{"formula": "tungsten disulfide", "sg": "#194", "case": "biaxial ε∥ = -2.4%, (0001) plane", "experiment": "unstrained WS2 (2H, P63/mmc): band gap = 1.35 eV (bulk)", "xc": "GW (G0W0@LDA)", "theoretical energy band gap [eV]": 1.42}
{"formula": "Ta2RuCo", "sg": "P4/mmm", "xc": "MACE-MPA-0 (machine-learned potential)", "remark": "not the ground state; without LO-TO splitting", "top zone-centre optical mode [cm^-1]": 155}
{"formula": "CuInAsCl", "sg": "I212121", "xc": "PET-OMat-S (machine-learned potential)", "E_form [eV per atom]": -0.32}
{"formula": "LaBaAlTiO6", "sg": "F-43m", "xc": "MACE-MPA-0 (machine-learned potential)", "E_form [eV per atom]": -3.28}
{"formula": "Zr2InC MAX phase", "sg": "#194", "case": "biaxial ε∥ = -1.5%, (0001) plane", "xc": "r2SCAN", "theoretical energy band gap [eV]": 0.00}
{"formula": "ordered Zr0.5Ti0.5Si", "sg": "#47", "xc": "PW91", "remark": "doubtful: it includes the strain energy of another functional's geometry", "E_form [eV per atom]": -0.50}
{"formula": "IrCu intermetallic", "sg": "#65", "xc": "r²SCAN+rVV10", "density of electronic states g(E) within roughly 0.2 eV on either side of the Fermi level [states/eV per atom]": 1.030, "average vF [10⁵ m/s]": 3.945}
{"formula": "alpha-cesium chloride", "case": "under biaxial strain of +1% in the (111) plane, other dimensions fixed", "experiment": "CsCl (Pm-3m): highest zone-centre phonon = 101 cm⁻¹ (film, far-infrared transmission)", "xc": "PBEsol", "remark": "without LO-TO splitting", "top zone-centre optical mode [cm^-1]": 91}
{"formula": "HfSn3O8 (hafnium tin oxide)", "sg": "#111", "xc": "r2SCAN", "average electron effective mass [m₀]": 0.26}
{"formula": "WTiIr2Co4", "sg": "Amm2", "xc": "PET-OMat-S (machine-learned potential)", "lowest q = 0 optical phonon frequency ν_opt (minus sign if imaginary) [cm^-1]": 103.0}
{"formula": "AgIn2Bi intermetallic", "sg": "#123", "xc": "LDA", "crystal density [g/cc]": 9.692, "mean NN distance [Å]": 3.033, "length of lattice vector a [Å]": 3.298, "unit-cell parameter c [Å]": 8.607, "average of the 10 shortest interatomic distances from the Bi site [Å]": 3.373}
{"formula": "14H-SiC", "sg": "P3m1", "experiment": "volume = 10.35 Å³/atom (diffraction)", "xc": "Tersoff (force field)", "atomic volume [Å³ per atom]": 9.8}
{"formula": "O2 S2 Sn3 Ti3", "sg": "#5", "xc": "PBE", "atomic volume [Å³ per atom]": 18.3}
{"formula": "LaSb2NiO6", "sg": "R3", "case": "at 7.5 GPa", "xc": "PBEsol", "density of electronic states g(E) within roughly 0.2 eV on either side of the Fermi level [states/eV per atom]": 0.411, "electron spin polarization in an energy window around EF [%]": -10.14, "highest spin moment of any atom [μ_B]": 1.489}
{"formula": "ilmenite-type MnNiO3", "experiment": "ordered moment = 2.2 μB (for Mn, neutron diffraction)", "xc": "PBE", "remark": "not the ground state", "highest spin moment of any atom [μ_B]": 2.902}
{"formula": "HfZrTi2Si4", "sg": "Pmmm", "xc": "PET-OMAD-S (machine-learned potential)", "Voigt–Reuss–Hill shear modulus [GPa]": 42.65, "VRH-averaged elastic modulus E [GPa]": 114.9, "Poisson's ratio (Voigt–Reuss–Hill average)": 0.347, "polycrystalline longitudinal elastic wave velocity vl [km/s]": 5.372, "transverse elastic wave velocity in the polycrystal [km/s]": 2.600, "Debye temperature ΘD from the average sound velocity [K]": 347.3}
{"formula": "gupeiite (triiron silicide)", "case": "20 GPa", "experiment": "Fe3Si (Fm-3m) at ambient pressure: volume = 11.34 Å³/atom (diffraction)", "xc": "PBE", "atomic volume [Å³ per atom]": 10.1}
{"formula": "Hf4ZnSn intermetallic", "sg": "#12", "case": "biaxial ε∥ = +1.5%, (001) plane", "xc": "PBEsol", "maximum first-shell Sn–neighbour separation r_max [Å]": 3.701, "relative change in the (001) interplanar spacing [%]": -1.405}
{"formula": "InGaAl2N4", "sg": "P-42m", "xc": "PBE+D2", "remark": "doubtful: it includes the strain energy of another functional's geometry", "E_form [eV per atom]": -0.86}
{"formula": "Hf3AuZn2 intermetallic", "sg": "#164", "xc": "SevenNet-l3i5 (machine-learned potential)", "remark": "without LO-TO splitting", "top zone-centre optical mode [cm^-1]": 151}
{"formula": "Pb2CuWO6 (lead copper tungsten oxide)", "sg": "#87", "case": "[001] axis strained by +3%, remaining dimensions unchanged", "xc": "PBEsol", "net magnetization [μ_B/atom]": 0.07}
{"formula": "Ga5P2As2Sb", "sg": "Cm", "case": "on the lattice of In5P2As2Sb", "xc": "LDA", "mean NN distance [Å]": 2.560, "average of the 4 shortest interatomic distances from the Ga site [Å]": 2.618}
{"formula": "delafossite copper indium oxide", "case": "biaxial ε∥ = +2.25%, (0001) plane", "xc": "PBE", "E_strain [meV per atom]": 7.449, "mean biaxial stress (tension positive) [GPa]": 3.613}
{"formula": "Bi1 Ge1 Sb1 Te4", "case": "sheet", "xc": "PBEsol", "length of lattice vector a [Å]": 4.227, "mean NN distance [Å]": 2.971, "separation of the outermost nuclei along the surface normal [Å]": 11.04, "shortest Ge–neighbor distance in the first coordination shell [Å]": 2.808, "maximum first-shell Ge–neighbour separation r_max [Å]": 2.808}